compound  space group  system  theory  calculated bandgap energy [eV]  measured
VMo  P4/nmm  (101) surface, 10.9 Å film  DFT-LDA  0.00  -
SrPb3TiVO8  Amm2  -  hybrid DFT (HSE06)  2.28  -
disilver trioxide  Fdd2  -  hybrid DFT (HSE06)  1.91  -
sodium tetrathiotantalate  I-42m  (100) surface, 15.4 Å film  hybrid DFT (HSE06)  2.81  -
Ba2InSnAs  P21/m  -  revPBE0  1.06  -
Sr4As3PF4  Cm  -  hybrid DFT (HSE06)  0.00  -
Sc6As5Se  C2/m  (010) surface, 11.5 Å film  DFT (PBEsol)  0.00  -
Pt3SeS5  Cm  two-dimensional (2D) nanosheet, 1 layer  r2SCAN+rVV10  1.94  -
CdHg4Te5  Imm2  -  hybrid DFT (HSE06)  0.18  CdHg4Te5 (alloy, F-43m): band gap = 0.15 eV (295 K, standard empirical value)
K5RbAu2Br4  C2  -  DD-r2SCANH  5.19  -
TiNbNi2Zn2  P-3m1  -  HSE12  0.00  -
ZrInTe  I4/mmm  -  hybrid DFT (HSE06)  0.00  -
kesterite CuAgZnSnS4  -  -  hybrid DFT (HSE06)  1.26  CuAgZnSnS4 (I-4): band gap = 1.57 eV (film, reflectance)
Ta2Nb5Co6  R-3m  (10-11) surface, 4.2 Å film  DFT (r2SCAN)  0.00  -
CaMgGe  Pnma  -  HSE03+SOC  0.15  -
Pt2CuIn4  R-3m  (10-11) surface, 11.0 Å film  DFT (PBEsol)  0.00  -